DFT results

cubic Pt4Mn3Al intermetallic [Im-3m]
functional: optB88-vdW
remark: not the ground state
theoretical electronic band gap: 0.00 eV

TiRuO3 [R3c]
functional: SevenNet-l3i5 (machine-learned potential)
remark: doubtful: it relaxed to a cell whose proportions differ from the given one's by over 8%; without LO-TO splitting
highest-frequency Γ mode without LO–TO splitting: 594 1/cm

ferroelectric TaLiO3, biaxially strained by +1.2% in the (0001) plane
functional: DFT (PBEsol)
remark: without LO-TO splitting
highest-frequency Γ mode without LO–TO splitting: 900 1/cm

orthorhombic MgZr2O5 (magnesium zirconium oxide) [Cmcm]
functional: DFT (PBE)
theoretical electronic band gap: 4.31 eV

Ni4Si3Ge [Pm]
functional: MACE-MPA-0 (machine-learned potential)
remark: without LO-TO splitting
highest-frequency Γ mode without LO–TO splitting: 360 1/cm

laffittite (HgAgAsS3), biaxially strained by -3% in the (001) plane
functional: DFT (PBEsol)
theoretical electronic band gap: 1.12 eV
observed: unstrained HgAgAsS3 (Cc): band gap 1.9 eV (powder)

tetragonal TiFePt3Ni3 intermetallic [P-4m2]
functional: EAM (force field)
C44: 92.75 GPa
VRH Poisson's ratio: 0.375
longitudinal sound speed in the polycrystalline material: 4.361 km s⁻¹
S-wave velocity of the polycrystalline material: 1.952 km s⁻¹
Debye temperature from elastic constants: 279.2 K

cubic WO3, -1.5% [001] uniaxial strain
functional: DFT (PBEsol)
lowest zone-center optical phonon frequency (negative if imaginary): -280.6 1/cm